DFT results

DFT-PBEsol gives monoclinic GeHfO₄ (P2₁/m, #11) an a of 6.046 Å, a cell parameter along the b axis of 3.860 Å, a length of lattice vector c of 8.957 Å, a density ρ of 5.009 g/cm³, an average nearest-neighbor distance of 1.830 Å and a β (conventional cell) of 91.82 deg.

DFT-PBEsol predicts that orthorhombic MgHf₂O₅ (Cmcm, #63) has an a of 3.935 Å, a cell parameter along the b axis of 10.26 Å, a length of lattice vector c of 10.36 Å, a density ρ of 7.329 g/cm³, an average nearest-neighbor distance of 2.008 Å and a shortest bond length from O to its first coordination sphere of 1.966 Å.

DFT-PBEsol gives rhombohedral LiVO₂ (R3̄m, #166) (under uniaxial strain of -3% in the [0001] direction) an a of 2.781 Å, a length of lattice vector c of 14.44 Å, a density ρ of 4.628 g/cm³, an average nearest-neighbor distance of 1.998 Å, a shortest bond length from V to its first coordination sphere of 1.989 Å and a distance from vanadium to the furthest atom in its first coordination sphere of 1.989 Å. In the lab, unstrained LiVO2 (R-3m) shows a = 2.83, c = 14.87 Å (298 K) and a density of 4.4 g/cm³.

DFT-PBE gives Au2InSnSb2 (R3m) (-1.5% uniaxial strain along [0001]) an a of 4.943 Å, a length of lattice vector c of 22.32 Å, a density ρ of 9.188 g/cm³, an average nearest-neighbor distance of 2.866 Å, a shortest bond length from Sn to its first coordination sphere of 2.848 Å and a distance from tin to the furthest atom in its first coordination sphere of 3.463 Å.

DFT-PBE gives orthorhombic PdNiSi₂ (Pmn2₁, #31) (under uniaxial strain of -1.5% in the [010] direction) an a of 3.441 Å, a cell parameter along the b axis of 5.354 Å, a length of lattice vector c of 5.922 Å, a density ρ of 6.737 g/cm³, an average nearest-neighbor distance of 2.355 Å and a shortest bond length from Ni to its first coordination sphere of 2.362 Å.

DFT-PBE predicts that tetragonal BaPd₂P₂ (P4/mmm, #123) (under an applied pressure of 0.5 GPa) has an a of 4.292 Å, a length of lattice vector c of 5.666 Å, a density ρ of 6.556 g/cm³, an average nearest-neighbor distance of 2.634 Å, a shortest bond length from P to its first coordination sphere of 2.402 Å and a distance from phosphorus to the furthest atom in its first coordination sphere of 2.459 Å. In the lab, BaPd2P2 (CeMg2Si2 type, P4/mmm) at ambient pressure shows a = 4.256, c = 5.647 Å (powder).

DFT-r2SCAN gives monoclinic ordered Ga₀.₇₅Al₀.₂₅P (Cm, #8) ((010)-plane biaxial strain: -2%) an a of 12.54 Å, a cell parameter along the b axis of 3.904 Å, a length of lattice vector c of 6.548 Å, a density ρ of 3.789 g/cm³, an average nearest-neighbor distance of 2.330 Å and a shortest bond length from Ga to its first coordination sphere of 2.329 Å.

DFT-PBE gives Ta2W3N5 (P-6m2) (+1.6% biaxial strain in the (0001) plane) an a of 2.955 Å, a length of lattice vector c of 14.34 Å, a density ρ of 15.07 g/cm³, an average nearest-neighbor distance of 2.219 Å, a shortest bond length from Ta to its first coordination sphere of 2.231 Å and a distance from tantalum to the furthest atom in its first coordination sphere of 2.239 Å.

DFT-PBEsol predicts that orthorhombic NbPSe (Immm, #71) (under uniaxial strain of +2% in the [010] direction) has an a of 3.409 Å, a cell parameter along the b axis of 4.902 Å, a length of lattice vector c of 12.34 Å, a density ρ of 6.537 g/cm³, an average nearest-neighbor distance of 2.540 Å and a shortest bond length from P to its first coordination sphere of 2.333 Å. In the lab, NbPSe (Immm) shows a = 3.462, b = 4.821, c = 12.33 Å (diffraction, on the paper's own axes).

DFT-PBE gives hexagonal ordered Cd₀.₅Hg₀.₅Te (P6̄m2, #187) (under an applied pressure of 2 GPa) (remark: doubtful) an a of 4.901 Å, a length of lattice vector c of 6.438 Å, an average nearest-neighbor distance of 2.829 Å, a shortest bond length from Te to its first coordination sphere of 2.829 Å and a distance from tellurium to the furthest atom in its first coordination sphere of 2.829 Å.

DFT-PBE predicts that trigonal YSc₂N₃ (P3̄m1, #164) (under uniaxial strain of -1% in the [0001] direction) has an a of 3.297 Å, a length of lattice vector c of 7.971 Å, a density ρ of 4.888 g/cm³, an average nearest-neighbor distance of 2.306 Å, a shortest bond length from Y to its first coordination sphere of 2.383 Å and a distance from yttrium to the furthest atom in its first coordination sphere of 2.383 Å.

DFT-r2SCAN predicts that orthorhombic ordered Ge₀.₂₅Si₀.₇₅ (Pmc2₁, #26) has an a of 3.867 Å, a cell parameter along the b axis of 6.693 Å, a length of lattice vector c of 6.392 Å, a density ρ of 3.150 g/cm³, an average nearest-neighbor distance of 2.361 Å and a shortest bond length from Ge to its first coordination sphere of 2.391 Å.

DFT-PBEsol predicts that Hf3ZrO8 (Amm2) (+2% uniaxial strain along [001]) has an a of 3.554 Å, a cell parameter along the b axis of 7.105 Å, a length of lattice vector c of 10.49 Å, a density ρ of 9.462 g/cm³, an average nearest-neighbor distance of 2.053 Å and a shortest bond length from Zr to its first coordination sphere of 2.064 Å.

DFT-PBEsol predicts that orthorhombic Mn₂CoNi (Pmmm, #47) has an a of 2.457 Å, a cell parameter along the b axis of 3.523 Å, a length of lattice vector c of 4.915 Å, a density ρ of 8.879 g/cm³, an average nearest-neighbor distance of 2.440 Å and a shortest bond length from Mn to its first coordination sphere of 2.423 Å.

DFT-PBE predicts that tetragonal ordered Ga₀.₅Al₀.₅P (P4̄m2, #115) ((001)-plane biaxial strain: +1%) has an a of 3.934 Å, a length of lattice vector c of 5.449 Å, a density ρ of 3.123 g/cm³, an average nearest-neighbor distance of 2.390 Å, a shortest bond length from P to its first coordination sphere of 2.388 Å and a distance from phosphorus to the furthest atom in its first coordination sphere of 2.398 Å.

DFT-PBEsol predicts that δ-MoN (P63mc) has an a of 5.682 Å, a length of lattice vector c of 5.630 Å, a density ρ of 9.280 g/cm³ and an average nearest-neighbor distance of 2.134 Å. In experiments on it, a = 5.725, c = 5.608 Å (hexagonal, superstructure cell with doubled axes). In experiments on MoN (hexagonal), the density is 9.18 g/cm³ (theoretical (full) density).

DFT-r2SCAN gives CoPdSbAs (Pmm2) (remark: doubtful: two programs disagree under PBEsol) an a of 3.777 Å, a cell parameter along the b axis of 5.372 Å and a length of lattice vector c of 6.702 Å.

DFT-PBE gives orthorhombic Sr₂WO₅ (Pnma, #62) ((001)-plane biaxial strain: +3%) an a of 7.550 Å, a cell parameter along the b axis of 5.768 Å, a length of lattice vector c of 10.76 Å, a density ρ of 6.225 g/cm³, an average nearest-neighbor distance of 2.064 Å and a shortest bond length from O to its first coordination sphere of 1.844 Å.

DFT-PBE gives monoclinic Mn₄ZnO₈ (C2/m, #12) ((001)-plane biaxial strain: +2.4%) an a of 10.24 Å, a cell parameter along the b axis of 5.995 Å, a length of lattice vector c of 6.022 Å, a density ρ of 4.513 g/cm³, an average nearest-neighbor distance of 1.960 Å and a shortest bond length from O to its first coordination sphere of 1.921 Å.

DFT-r2SCAN gives InCu3O2 (Cmme) an a of 5.881 Å, a cell parameter along the b axis of 6.378 Å, a length of lattice vector c of 9.664 Å, a density ρ of 6.183 g/cm³ and an average nearest-neighbor distance of 1.910 Å.

DFT-r2SCAN gives Sn4Ge7Si (P3m1) an a of 4.201 Å, a length of lattice vector c of 20.83 Å, a density ρ of 5.275 g/cm³, an average nearest-neighbor distance of 2.526 Å, a shortest bond length from Sn to its first coordination sphere of 2.588 Å and a distance from tin to the furthest atom in its first coordination sphere of 2.836 Å.

DFT-r2SCAN gives Pb3Si5 (Pmm2) (+1% biaxial strain in the (001) plane) an a of 4.098 Å, a cell parameter along the b axis of 4.286 Å, a length of lattice vector c of 12.35 Å, a density ρ of 5.833 g/cm³, an average nearest-neighbor distance of 2.513 Å and a shortest bond length from Si to its first coordination sphere of 2.411 Å.

DFT-PBEsol gives Si3C2Ge (Cmc21) an a of 3.034 Å, a cell parameter along the b axis of 20.40 Å, a length of lattice vector c of 5.069 Å, a density ρ of 3.829 g/cm³, an average nearest-neighbor distance of 1.977 Å and a shortest bond length from C to its first coordination sphere of 1.870 Å.

DFT-PBE gives tetragonal TaVS₅ (I4mm, #107) (under an applied pressure of 1 GPa) an a of 6.316 Å, a length of lattice vector c of 11.02 Å, a density ρ of 2.963 g/cm³, an average nearest-neighbor distance of 2.227 Å, a shortest bond length from V to its first coordination sphere of 2.173 Å and a distance from vanadium to the furthest atom in its first coordination sphere of 2.247 Å.